Simulation summary

r2SCAN gives monoclinic AlCl₃ (aluminium chloride) (C2/m) a unit cell dimension a of 5.964 angstrom, a length of lattice vector b of 10.325 angstrom, a c lattice constant of 6.371 angstrom and a unit cell parameter beta of 107.58 deg. In experiments on it, a = 5.914, b = 10.234, c = 6.148 Å (diffraction structure refinement, on the paper's own axes).
r2SCAN0 predicts that Pt2B (P63/mmc) has a net spin moment of 0.09 μ_B/atom.
HSE06 predicts that NaCl-type sodium bromide has a theoretical band gap of 5.30 eV. In the lab, it shows a band gap of 7.7 eV (single crystal).
PBE+D3 predicts that trirutile-type nickel tantalate has a longitudinal sound speed c_l of 6.09 km s⁻¹, a transverse sound velocity of 3.20 km s⁻¹ and a Debye temperature θ_D of 463 K.
optB88-vdW predicts that SrMgF4 (P21) has an atomic volume of 13.4 Å³ per atom. In the lab, it shows a volume of 13.20 Å³/atom (150 K, diffraction).
PBE+D3 gives cubic NbNi₂Sn (Fm3̄m) a unit cell dimension a of 6.129 angstrom. As measured, it has a = 6.179 Å (diffraction).
MS2 predicts that gupeiite (triiron silicide) has a spin contribution to the Fe magnetic moment of 2.44 μB. Measurements on it find an ordered moment of 2.4 μB (for Fe).
BEEF-vdW predicts that trigonal Cd₂EuP₂ (P3̄m1) has an E_form of -0.61 eV/atom.
PBE gives triclinic NbI₅ (niobium pentaiodide) (P1̄) an E_form of -0.44 eV/atom. In experiments on NbI5 (phase not stated), the formation enthalpy is -270.7 kJ/mol, or -0.46761 eV/atom (298 K).
RPBE predicts that hexagonal hafnium diboride has an atomic volume of 10.1 Å³ per atom. When it is measured, the volume is 9.90 Å³/atom (diffraction).
BLYP gives orthorhombic germanium monosulfide (Pnma) (remark: it relaxed far from the starting structure) an electronic contribution to the dielectric constant of 3.56. When GeS (Pnma) is measured, the electronic permittivity is 14.8 (along c).
LAK predicts that delafossite CuLaO₂ has an atomic volume of 18.7 Å³ per atom. When it is measured, the volume is 18.10 Å³/atom (diffraction).
vdW-DF3-opt2 predicts that Yb2CdS4 (Fd-3m) has a spin contribution to the Yb magnetic moment of 0.45 μB.
vdW-DF-cx predicts that Heusler AlNi₂Zr has an E_form of -0.62 eV/atom.
PBE0 gives hexagonal Fe₂P (diiron phosphide) (P6̄2m) (remark: in its own antiferromagnetic order) a net spin moment of 0.00 μ_B/atom. When it is measured, the saturation moment per atom is 0.98 μB (single crystal, 4.2 K, magnetization along the principal axes).
revPBE gives V2GeC (P63/mmc) a shear modulus of a randomly oriented polycrystal of 99.1 GPa, an E (polycrystalline average) of 250 GPa, a ν (polycrystalline) of 0.261, an elastic constant C11 of 286 GPa, an elastic constant C12 of 113 GPa and an elastic constant C13 of 125 GPa.